Simulation summary

formula  space group  system  functional  remark  result  observed
Pt9InSn2  P4/mmm, no. 123  Au-for-Pt substitution (site 3 of 4), 1 of 36 replaced  r2SCAN  -  unit-cell edge length a 4.030 Å; c lattice constant 12.05 Å; average bond length at the dopant site (12 nearest neighbors) 2.864 Å; volume change per atom 0.348 %  -
Ca3TeC3  P-6m2, no. 187  -  rSCAN  -  onset energy of strong light absorption (abs. coeff. 10/μm) 2.218 eV; reflectance (589 nm) 28.66 %; refractive index at 589 nm 3.298; extinction coefficient k at 589 nm 0.128; refractive index at 193 nm 1.825; extinction coefficient k at 193 nm 1.731  -
SrMnCr2O8  P-3, no. 147  W-for-Cr substitution, 1 of 6 replaced  r2SCAN  not the ground state  unit-cell edge length a 5.504 Å; c lattice constant 6.829 Å; average bond length at the dopant site (4 nearest neighbors) 1.778 Å; volume change per atom 1.837 %  -
ordered Mg0.25Cd0.75Te  Cm, no. 8  (010)-oriented surface, film thickness 11.5 Å  LDA  -  ionisation energy 5.6 eV  -
In3Te4  R-3m  S substituting for Te (3-fold site), 1 in 16  HSE06+D3(BJ)  -  density of states N(E) averaged over approximately E_F ± 0.4 eV 0.193 states/eV per atom  -
AuSn5P4  I4/mmm, no. 139  (100)-oriented surface, film thickness 5.9 Å  HSEsol  -  theoretical bandgap 0.0 eV  -
In5N2PAs2  Imm2, no. 44  -  LDA  -  theoretical bandgap 0.0 eV  -
Ba2ZnSi2SO6  P1, no. 1  middle impurity pair  PBEsol+D3  doubtful: it includes the strain energy of another functional's geometry  pair interaction energy (negative = attractive) -0.233 eV  -
Ca8Mg2Rh  C2/m, no. 12  -  HSE06  -  density of states N(E) averaged over approximately E_F ± 0.4 eV 0.740 states/eV per atom  -
CaLaAg4Si4  P4/mmm, no. 123  -  PBEsol  -  density of states N(E) averaged over approximately E_F ± 0.4 eV 0.275 states/eV per atom  -
TiNi4Cu3  I4/mmm, no. 139  (100)-oriented surface, film thickness 9.1 Å  PBEsol  -  surface energy γ 2.3 J/m^2  -
Mo3PbO8  Immm, no. 71  -  SevenNet-l3i5 (machine-learned potential)  -  mean atomic volume 13 Å^3/atom  -
CsKC2  Pnma  (010) surface, 5.9 Å film  HISS  -  EA 0.5 eV  -
La2Ir4Sn3Ge  P-4m2  neutral Ge-on-Sn antisite (4-fold site), 30-atom cell  r2SCAN  -  average outward relaxation of the first-neighbor shell around the defect -0.125 Å; largest displacement magnitude among host-lattice atoms 0.125 Å  -
ordered Cs0.5Rb0.5Mg2Hg2As3  Fmmm, no. 69  -  r2SCAN  -  mean atomic volume 27 Å^3/atom  -
chromium gallium carbide MAX phase  -  Pb-for-Ga substitution, 12.5% Pb-doped  PBEsol+DMFT  -  max. long-lived d moment (PM state) 0.437 μB; largest instantaneous d-electron local moment 1.981 μB  -
CuAlSnSe4  I-4  Bi substituting for Sn, 1 in 5  HSE06  -  theoretical largest eigenvalue gap in the neighborhood of the Fermi level 0.986 eV; theoretical gap between the highest occupied and lowest unoccupied levels 0.547 eV; total spin moment m_s of the cell 1 μB; max. atomic spin moment m_s 0.136 μB  undoped CuAlSnSe4 (tetragonal): band gap = 1.9 eV
Au2GeSb  R-3m, no. 166  -  r2SCAN  -  density of states N(E) averaged over approximately E_F ± 0.4 eV 0.435 states/eV per atom  -
CaMgPd  Pnma  (001) surface, 12.6 Å film  PBEsol  -  surface energy γ 0.9 J/m^2  -
Rb2LiVS4  Fddd, no. 70  (010)-oriented surface, film thickness 16.3 Å  HSE06  -  theoretical minimum direct band gap 2.133 eV  -
GeO2  Pnma  (100) surface, 4.8 Å film  TASK  -  ionisation energy 7.6 eV  -
Ga2Se2Te  I41md, no. 109  Na-for-Ga substitution, 1 of 12 replaced  DD-RSH-CAM  -  theoretical largest eigenvalue gap in the neighborhood of the Fermi level 1.732 eV; theoretical gap between the highest occupied and lowest unoccupied levels 1.732 eV  -
In3GaAl2As6  Cm, no. 8  Pb-for-In substitution (site 2 of 3), 1 of 9 replaced  r2SCAN  -  substitutional energy 1.5 eV  -
SrMg2Zn2  I4/mmm, no. 139  neutral N in an interstitial position, 25-atom cell, chemical potentials of the pure elements  rMS-RPBEl  doubtful: it includes the strain energy of another functional's geometry  formation enthalpy -0.3 eV  -
CoAuAgSn2  P3m1, no. 156  (11-20)-oriented surface, film thickness 8.7 Å  LDA  -  magnetic moment per atom 0.1 μ_B/atom  -
NiV2Se6  C2/m, no. 12  two-dimensional crystal, 2 monolayers  vdW-DF-cx  -  density of states N(E) averaged over approximately E_F ± 0.2 eV 0.315 states/eV per atom  -
NbCrS5  P21/m  -  r2SCAN+rVV10  -  average spacing between adjacent layers 7.792 Å  -
Ba3LaY3O9  R3  -  r2SCAN  -  heat of formation -3.5 eV/atom  -
tungsten dioxydifluoride  Cc, no. 9  two-dimensional crystal, layer number N = 1  rSCAN  -  theoretical bandgap 2.5 eV  -
Ca2AgIn8  P4/mmm, no. 123  Ge-for-In substitution (site 2 of 3), 1 of 32 replaced  HSE06  -  density of states N(E) averaged over approximately E_F ± 0.4 eV 0.375 states/eV per atom  -
TaCo2  Cmcm, no. 63  -  MACE-MPA-0 (machine-learned potential)  -  mean atomic volume 13 Å^3/atom  TaCo2 (Fd-3m): volume = 12.59 Å³/atom (diffraction)
ordered InAs0.5Sb0.5  P1, no. 1  Se-for-Sb substitution (site 1 of 2), 1 of 8 replaced  TM  doubtful: it includes the strain energy of another functional's geometry  substitutional energy -0.4 eV  -